monoclinic Ag3Cu2InSn2 (space group No. 6), Cd_Ag (next to 2 Ag, 4 Cu, 2 In and 3 Sn), site fraction 1/12
functional: DFT (PBEsol)
density of electronic states g(E) within roughly 0.4 eV on either side of the Fermi level: 0.316 states/eV per atom

trigonal Nb5MoC3N3 (space group No. 156), neutral C_N (site 1 of 3), supercell of 48 atoms
functional: hybrid DFT (HSE06)
density of electronic states g(E) within roughly 0.4 eV on either side of the Fermi level: 0.306 states/eV per atom

orthorhombic Hf3Co2Cu2Au (space group No. 40)
functional: DFT (PBEsol)
density of electronic states g(E) within roughly 0.4 eV on either side of the Fermi level: 0.710 states/eV per atom
mixing energy relative to Hf3Co2Au3 and Hf3Co2Cu3 in the P-62m structure: -9.183 meV/atom

monoclinic ZrTa3Ir4Si4 (space group No. 6), Nb_Ta (next to 6 Ir, 5 Si and 4 Ta), site fraction 1/6
functional: DFT (r2SCAN)
density of electronic states g(E) within roughly 0.4 eV on either side of the Fermi level: 0.387 states/eV per atom

rock-salt TaC, Sb_Ta, site fraction 1/27
functional: AM05
density of electronic states g(E) within roughly 0.4 eV on either side of the Fermi level: 0.276 states/eV per atom

rock-salt CrN
functional: DFT (r2SCAN)
remark: not the ground state
density of electronic states g(E) within roughly 0.4 eV on either side of the Fermi level: 0.480 states/eV per atom
spin polarisation near the Fermi level: 83.92 %
max. atomic spin moment ms: 2.628 Bohr magnetons
lab value: ordered moment = 2.4 μB (for Cr, in the orthorhombic phase below the Néel point, by neutron diffraction)

trigonal HfSnSe2Te2 (space group No. 156), Sb_Te (next to 3 Hf), site fraction 1/8
functional: LAK
density of electronic states g(E) within roughly 0.4 eV on either side of the Fermi level: 0.258 states/eV per atom

BaAg2Sn2 (space group I4/mmm), La substituting for Ba, 1 in 5
functional: DFT (PBEsol)
density of electronic states g(E) within roughly 0.4 eV on either side of the Fermi level: 0.375 states/eV per atom

LaHfCo10 (space group Pmmm)
functional: DFT (PBEsol)
density of electronic states g(E) within roughly 0.4 eV on either side of the Fermi level: 1.407 states/eV per atom
spin polarisation near the Fermi level: -61.73 %
max. atomic spin moment ms: 1.483 Bohr magnetons

tetragonal CaPd4Sn2 (space group No. 140)
functional: optPBE-vdW
density of electronic states g(E) within roughly 0.4 eV on either side of the Fermi level: 0.408 states/eV per atom

orthorhombic SnSi3C2Ge2 (space group No. 42), neutral Ge_Si (site 2 of 2), supercell of 32 atoms
functional: hybrid DFT (HSE06)
remark: doubtful: the cells may differ in a second way, such as a distortion that only some of them made, so their differences needn't come from the stated change
density of electronic states g(E) within roughly 0.4 eV on either side of the Fermi level: 0.152 states/eV per atom

trigonal Co2PdNi (space group No. 156), Cu_Pd (next to 3 Co and 9 Pd), 25% Cu-doped
functional: DFT (LDA)
remark: doubtful: the average over energy may be far from the value at the Fermi level itself, and can even change the other way
density of electronic states g(E) within roughly 0.4 eV on either side of the Fermi level: 1.124 states/eV per atom

TaS2, N_S in a sheet, 7.14% N-doped
functional: DFT (r2SCAN)
remark: doubtful: the average over energy may be far from the value at the Fermi level itself, and can even change the other way
density of electronic states g(E) within roughly 0.4 eV on either side of the Fermi level: 0.248 states/eV per atom

hexagonal PdAuAg6 (space group No. 187), Zn_Au, site fraction 1/6
functional: r²SCAN+SOC
density of electronic states g(E) within roughly 0.4 eV on either side of the Fermi level: 0.255 states/eV per atom

orthorhombic LaY3Sb3Bi (space group No. 71)
functional: DFT (r2SCAN)
remark: doubtful: the average over energy may be far from the value at the Fermi level itself, and can even change the other way
density of electronic states g(E) within roughly 0.4 eV on either side of the Fermi level: 0.122 states/eV per atom

tetragonal Np2Se5 (space group No. 137), Sb_Se (4-fold site), 10% Sb-doped
functional: OFR2
density of electronic states g(E) within roughly 0.4 eV on either side of the Fermi level: 1.161 states/eV per atom
spin polarisation near the Fermi level: 67.62 %
total spin magnetic moment of the cell: 12.11 Bohr magnetons
max. atomic spin moment ms: 3.331 Bohr magnetons